First-principles data

In experiments on unstrained Sc7Cl10 (C2/m), the volume is 23.71 Å³/atom (diffraction). Sc$_7$Cl$_{10}$ (heptascandium decachloride) [#12] (under biaxial strain of -0.5% in the (001) plane) was studied in DFT-PBEsol, where its cell volume per atom equals 23.4 Å3/atom.

TiVO$_4$ [#14] (under biaxial strain of +0.5% in the (001) plane) was studied in MACE-MPA-0 (machine-learned potential), where its cell volume per atom equals 10.6 Å3/atom.

Within DFT-PBEsol, AuCuSn8 [C222] (-2% uniaxial strain along [100]) is found to have a cell volume per atom of 24.0 Å3/atom.

Within r2SCAN+D3(BJ), NbMo$_3$Se$_8$ [#25] is found to have a cell volume per atom of 20.8 Å3/atom.

Within optB88-vdW, GeSb$_2$Te$_4$ (GST-124) [#119] is found to have a cell volume per atom of 33.4 Å3/atom.

Within DFT-PBEsol, YInSc$_2$O$_6$ [#155] (pressurized to 4 GPa) is found to have a cell volume per atom of 11.9 Å3/atom.

Pb$_2$SeTe [#99] (uniaxial strain ∥ [001]: +1%) was studied in DFT (LDA), where its cell volume per atom equals 30.4 Å3/atom.

InGa3N4 [P3m1] (+1% biaxial strain in the (0001) plane) was studied in GFN1-xTB (tight binding), where its cell volume per atom equals 14.1 Å3/atom.

Within DFT-r2SCAN, TaSiC$_2$ [#115] is found to have a cell volume per atom of 12.3 Å3/atom.

Within PET-OMat-S+D3(BJ) (machine-learned potential), Hf3ZrS8 [C2/m] (+1.5% biaxial strain in the (100) plane) is found to have a cell volume per atom of 22.1 Å3/atom.

CsBaSb$_4$ [#6] (under biaxial strain of +1% in the (100) plane) was studied in revPBE+D3(BJ), where its cell volume per atom equals 38.5 Å3/atom.

HfTaC$_2$ [#166] (under biaxial strain of -1.5% in the (0001) plane) was studied in MACE-MPA-0 (machine-learned potential), where its cell volume per atom equals 11.5 Å3/atom.

Within DFT-r2SCAN, LiMoN$_2$ [#166] is found to have a cell volume per atom of 9.6 Å3/atom.

HfSi$_3$C$_4$ [#156] (pressurized to 10 GPa) was studied in DFT-r2SCAN, where its cell volume per atom equals 11.1 Å3/atom.

HgMgS$_2$ [#186] was studied in PET-OMAD-S (machine-learned potential), where its cell volume per atom equals 23.9 Å3/atom.

Within PET-OMat-S (machine-learned potential), Zn2NiO3 [P-3m1] (-1% biaxial strain in the (0001) plane) is found to have a cell volume per atom of 9.8 Å3/atom.

Ni4SiGe3 [Pm] (-1% biaxial strain in the (001) plane) was studied in DFT-PBEsol, where its cell volume per atom equals 12.7 Å3/atom.

VTiC$_2$ [#166] was studied in PET-OMat-S (machine-learned potential), where its cell volume per atom equals 9.6 Å3/atom.

Within MS2, CoNi$_3$Si$_8$ [#65] (under biaxial strain of +1% in the (001) plane) is found to have a cell volume per atom of 12.9 Å3/atom.

In the lab, Sr2Mn2O5 (Pbam) shows a volume of 12.58 Å³/atom (diffraction). Within MACE-MPA-0 (machine-learned potential), Sr$_2$Mn$_2$O$_5$ [#55] (remark: not the ground state) is found to have a cell volume per atom of 13.3 Å3/atom.

Within DFT (LDA), RuIr$_3$O$_8$ [#12] is found to have a cell volume per atom of 10.3 Å3/atom.

Within DFT-PBEsol, TaNbAsP [Imm2] (-1.2% biaxial strain in the (010) plane) is found to have a cell volume per atom of 16.1 Å3/atom.

Within PET-OMat-S+D3(BJ) (machine-learned potential), Ga4Te3S [P3m1] (-1% biaxial strain in the (0001) plane) is found to have a cell volume per atom of 27.4 Å3/atom.

Within PBE+D3(BJ), InGa3Te2Se2 [P3m1] is found to have a cell volume per atom of 28.3 Å3/atom.

InGa2P3 [P3m1] (-1% uniaxial strain along [0001]) was studied in PET-OMat-S (machine-learned potential), where its cell volume per atom equals 22.6 Å3/atom.

Within SevenNet-l3i5 (machine-learned potential), CePdBi [#216] is found to have a cell volume per atom of 27.1 Å3/atom.

MgSnO$_2$ [#74] was studied in MACE-MPA-0+D3(BJ) (machine-learned potential), where its cell volume per atom equals 16.2 Å3/atom.

LaFe$_3$Si$_2$ [#191] (under biaxial strain of -2.4% in the (0001) plane) was studied in DFT-PBE, where its cell volume per atom equals 14.6 Å3/atom.

Ge3N4 [P63/m] (at 20 GPa) was studied in DFT-PBEsol, where its cell volume per atom equals 11.3 Å3/atom.

Within CHGNet 0.3.0 (machine-learned potential), Au$_2$HgIn [#187] (pressurized to 0.5 GPa) is found to have a cell volume per atom of 23.3 Å3/atom.

Within PET-MAD-S 1.6+D3(BJ) (machine-learned potential), SeS$_2$ (selenium disulphide) [#5] (pressurized to 4 GPa) is found to have a cell volume per atom of 21.1 Å3/atom.

In$_3$PAs$_2$ [#119] (under biaxial strain of +3% in the (001) plane) was studied in DFT-PBEsol, where its cell volume per atom equals 27.9 Å3/atom.